DD-r2SCANH run on CdZn3Se4 (space group No. 115), (110) plane strained biaxially by +1.5% finished: computed energy gap = 2.24 eV [expt.: CdZn3Se4 (alloy, F-43m): band gap = 2.46 eV (film, 15 K, photoluminescence)]
HSE06 hybrid DFT run on L12 CrPd3 (space group No. 221), +4.5% shear, axes [110] and [001] (remark: not the ground state; without LO-TO splitting) finished: top zone-centre optical mode = 229 cm-1
r2SCAN meta-GGA run on Pb3SnS4 (space group No. 12), (001) plane strained biaxially by -0.75% finished: maximum first-shell Pb–neighbour separation r_max = 3.011 Å, lattice strain Δd/d0 of the (001) planes = 0.549 %
GAM run on Ta3AsP2 (space group Fdd2) finished: elastic-constant Debye temperature TD = 426.1 K
HSE06 hybrid DFT run on ZnInSn (space group No. 129), cell parameters taken from ZnInGa finished: density of states N(E) averaged over approximately EF ± 0.2 eV = 0.328 states/eV per atom
HSE06 hybrid DFT run on CaF2 (space group No. 225) finished: volume per atom = 13.7 Å³ per atom [expt.: volume = 13.50 Å³/atom (100 K, diffraction)]
r2SCAN+SOC run on Hf2MoCu (space group No. 123) finished: volume per atom = 17.5 Å³ per atom
HSE06 hybrid DFT run on K2BaTa2O7 (space group I4/mmm), at 4 GPa finished: volume per atom = 14.2 Å³ per atom
SevenNet-l3i5 (machine-learned potential) run on Al4NiZn3 (space group No. 123) finished: bulk modulus B = 95 GPa
HSE06 hybrid DFT run on Ga2AlP2N (space group No. 119) finished: computed energy gap = 1.53 eV
HSE06 hybrid DFT run on SnHg2Zn2Te5 (space group R3m) finished: computed lowest direct bandgap = 0.753 eV
DFT-LDA run on CrB-type YSi (space group No. 63) finished: lowest zone-center optical phonon frequency (negative if imaginary) = 152.3 cm-1
r2SCAN meta-GGA run on Zr3Sb2O3 (space group No. 63) finished: volume per atom = 21.8 Å³ per atom
r2SCAN meta-GGA run on chalcopyrite CuGaTe2, +0.75% [001] uniaxial strain finished: volume per atom = 27.4 Å³ per atom
HISS run on PdNiGa2 (space group No. 123) finished: computed energy gap = 0.00 eV
DFT (PBEsol) run on rhombohedral BiAlO3 (space group R3c), +2.4% biaxial strain in the (11-20) plane, other dimensions held finished: strain energy = 11.56 meV per atom, mean in-plane stress (negative in compression) = 6.508 GPa
r2SCAN meta-GGA run on SrCaSnO4 (space group Pmc21) finished: highest zone-center phonon frequency of the computed cell = 610.7 cm-1, formation energy referenced to the Pbam phases of Ca2SnO4 and Sr2SnO4 = 9.357 meV per atom
GFN1-xTB (tight binding) run on Ge3Si7 (space group No. 44) (remark: without LO-TO splitting) finished: top zone-centre optical mode = 440 cm-1 [expt.: Ge3Si7 (alloy, Fd-3m): highest zone-centre phonon = 499 cm⁻¹ (film, Raman)]
DFT (PBEsol) run on Sc3Ru2Al (space group No. 123) finished: resistivity–mean free path product in the basal plane = 9.946 10⁻¹⁶ Ω m², ρλ along the c-axis = 15.12 10⁻¹⁶ Ω m², Poisson's ratio (Hill) = 0.285, speed of sound (longitudinal, polycrystalline) = 5.810 km s⁻¹, transverse wave speed cT in a polycrystalline solid = 3.188 km s⁻¹, elastic-constant Debye temperature TD = 411.7 K
r2SCAN+D3(BJ) run on Zr2Pt2S2Te5Se (space group No. 8) finished: density of states N(E) averaged over approximately EF ± 0.4 eV = 0.234 states/eV per atom, formation energy referenced to the Pm phases of ZrPtSSe3 and ZrPtSTe3 = 23.84 meV per atom
MACE-MPA-0 (machine-learned potential) run on AuRhTe2 (space group No. 166) finished: ΔEf = -0.29 eV atom⁻¹
HSE06 hybrid DFT run on SrHfO3 (space group Cmcm) finished: computed energy gap = 4.62 eV [expt.: SrHfO3 (cubic perovskite, Pm-3m): band gap = 6.1 eV]
DFT (PBEsol) run on BeMg3STe3 (space group R3m) finished: ΔEf = -0.79 eV atom⁻¹
DD-r2SCANH run on MgCdZn4O6 (space group No. 156) finished: computed lowest direct bandgap = 2.528 eV
rVV10 run on MgLa2GeO6 (space group No. 12) (remark: doubtful: it includes the strain energy of another functional's geometry) finished: ΔEf = -3.04 eV atom⁻¹
RS-DDH run on MgZn3S2Se2 (space group No. 6) finished: computed energy gap = 2.99 eV
r2SCAN meta-GGA run on Ga4Pb (space group I4/m), on the lattice of Al4Pb finished: lowest zone-center optical phonon frequency (negative if imaginary) = 51.42 cm-1
r2SCAN+D3(BJ) run on MgIn2SnO6 (space group R3), +1% uniaxial strain along [1-100], other dimensions held finished: average high-frequency dielectric constant = 4.043, long-wavelength refractive index n∞ averaged over polarisation directions = 2.011
r2SCAN+D3(BJ) run on Kr (space group No. 194), under 1 GPa (remark: without LO-TO splitting) finished: top zone-centre optical mode = 78 cm-1
HSE06 hybrid DFT run on Ba2H3Br (space group No. 164), cell parameters taken from Ba2H3I finished: computed energy gap = 3.09 eV
DFT-LDA run on CuGaTeSe (space group No. 9) finished: ΔEf = -0.32 eV atom⁻¹
vdW-DF3-opt2 run on K2NiF4-type Rb2MgF4, +3% [100] uniaxial strain finished: strain energy = 3.030 meV per atom, uniaxial stress σ (positive in tension) = 1.967 GPa